First-principles data

Crystal & Space group & System & Functional & Result & experiment \\
\hline
LiMgPdSb & #216 & - & DFT (PBEsol) & B0 81 GPa & - \\
ZnTe & - & 0.5 GPa & DFT (PBEsol) & computed direct gap Eg,dir 1.280 eV & ZnTe (F-43m) at ambient pressure: band gap = 2.26 eV (bulk) \\
defect chalcopyrite ZnAl2Se4 & - & - & DFT (PBEsol) & arithmetic mean of the Voigt and Reuss shear moduli 25.67 GPa; Young's modulus (Voigt–Reuss–Hill average) 64.15 GPa; C11 62.68 GPa; C12 30.16 GPa; C13 33.45 GPa; C33 65.09 GPa & - \\
RhO2 & P42/mnm & - & DFT (LDA) & mean density of states in a window of roughly ±0.2 eV centred on EF 0.583 states/eV per atom & - \\
Pt & Fm-3m & +1.2% biaxial strain in the (001) plane & GFN1-xTB (tight binding) & strain energy per atom 0.411 meV atom⁻¹; average in-plane stress (tensile positive) 0.284 GPa & - \\
MgCdSe2 & #115 & - & HSE06@PBE & computed Eg 2.38 eV & - \\
Os & #194 & - & DFT (PBEsol) & bulk resistivity × MFP, c direction 4.325 10⁻¹⁶ Ω m² & - \\
AlCu & Pmmn & - & DFT (r2SCAN) & formation energy from the elements -0.16 eV atom⁻¹ & AlCu (C2/m): formation enthalpy = -9.8 kcal/mol (298 K) \\
ZrSiC2 & R3m & - & DFT (PBEsol) & formation energy from the elements 0.03 eV atom⁻¹ & - \\
D022 NbAl3 & - & - & DFT (r2SCAN) & lowest optical phonon frequency at Γ (imaginary shown as negative) 174.8 1/cm & - \\
PdGa & #198 & - & DFT (PBEsol) & lattice constant a 4.880 Å; density ρ 10.07 g/cm^3; mean nearest-neighbour distance 2.532 Å & a = 4.897 Å (295 K, Guinier powder X-ray diffraction) \\
SnPb2S2Se & I4/mmm & - & PET-OMAD-S (machine-learned potential) & volume 25.9 Å^3/atom & - \\